| Compound | Space group | Case | expt. | Theory | Remark | Theoretical band gap [eV] |
|---|---|---|---|---|---|---|
| MgSn₂I₃Br₃ | P-31m | 2/2 superlattice | - | LDA | - | 1.3 |
| TiSeTe | - | two-dimensional (2D) nanosheet, bilayer, parallel stacking, Se over Ti | - | PBE+D3(BJ) | - | 0.0 |
| SiSSe | - | two-dimensional (2D) nanosheet, 180°-twisted bilayer, Se-on-Se stacking | - | r²SCAN+D3(BJ) | - | 0.8 |
| Al₂Ga₂SbAs₃ | R3m | - | - | HSE06 | - | 0.4 |
| Y2TaNbO8 | P-4m2 | 2 + 2 superlattice | - | HSE06@PBE | - | 3.9 |
| HfZrSn₂O₈ | P-1 | 1/1 superlattice | - | PBEsol | - | 2.6 |
| SnGe₃Te₂Se₂ | Pm | - | - | LDA | - | 0.4 |
| ordered LiCl₀.₅Br₀.₅ | Pmc2₁ | - | - | rSCAN | - | 6.0 |
| CsLuS₂ | R-3m | - | - | HSE06@PBE | - | 3.1 |
| ordered GaAs₀.₅P₀.₅ | P2/m | 1/1 superlattice | GaAs0.5P0.5 (alloy, F-43m): band gap = 2.0 eV (300 K) | PBE | - | 0.4 |
| ordered In₀.₅Ga₀.₅Te | - | two-dimensional (2D) nanosheet, 180°-twisted bilayer, Te-on-Te stacking | - | vdW-DF-cx | - | 1.2 |
| La₃Pb | Pm-3m | - | - | PBEsol | - | 0.0 |
| HfSiO₄ | Cmmm | - | HfSiO4 (amorphous): band gap = 6.0 eV | PBE0@PBE | - | 4.5 |
| ordered Zr₀.₅Hf₀.₅O₂ | Cmmm | - | - | HSE06@PBE | - | 5.5 |
| GaAlSbAs | Cm | 4/4 superlattice | - | HSE06@PBE | - | 1.2 |
| InAlAsSb | Pmm2 | - | - | B3LYP | - | 1.0 |
| Bi2Zn | I4/mmm | - | - | LAK | - | 0.0 |
| GaSe | - | two-dimensional (2D) nanosheet, 180°-twisted bilayer, Se-on-Se stacking | - | HSE06 | - | 2.6 |
| Zr₂Ta₂C₂PN | P4/mmm | 2/2 superlattice | - | PBEsol | - | 0.0 |
| ZrPdSi₂ | Pmn2₁ | - | - | PBE | - | 0.0 |
| ZrO2 | Pca21 | - | ZrO2 (phase not stated): band gap = 5.8 eV (gate oxide) | PBEsol | - | 3.8 |
| Bi₂Te₂S | - | two-dimensional (2D) nanosheet, 180°-twisted bilayer, Te-on-Te stacking | - | r²SCAN+D3(BJ) | - | 1.1 |
| HgGeSe2 | - | sheet, two layers, turned 180°, Se over a hollow | - | HSE06 | - | 0.0 |
| SnSb | P6/mmm | 1/1 superlattice | SnSb (alloy, R-3m): band gap = 0 eV (metallic, no gap) | r²SCAN | - | 0.0 |
| MoNiCuIr | Pmmm | - | - | PBEsol | - | 0.0 |
| GeSc2Se2Te2 | - | sheet, two layers, turned 180°, Se over Te | - | HSE06 | doubtful: the step to a band edge, which was taken from another method's bands, may not hold here | 0.0 |
| Be2YNbGe2 | P-3m1 | - | - | optB88-vdW | - | 0.0 |
| cubic AlAs | - | - | band gap = 2.15 eV (300 K) | HSE06 | - | 2.2 |
| KLaTi₂O₆ | Pmm2 | - | - | HSE06 | - | 3.3 |
| PtAu | P4/mmm | 1/1 superlattice | Au0.5Pt0.5 (alloy): band gap = 0 eV (metallic, no gap) | rSCAN | - | 0.0 |
| Hf₂Zr₂NbVN₆ | P3m1 | 1/1 superlattice | - | PBEsol | not the ground state | 0.0 |
| cubic CsSnBr₃ | - | - | - | HSE06 | - | 0.8 |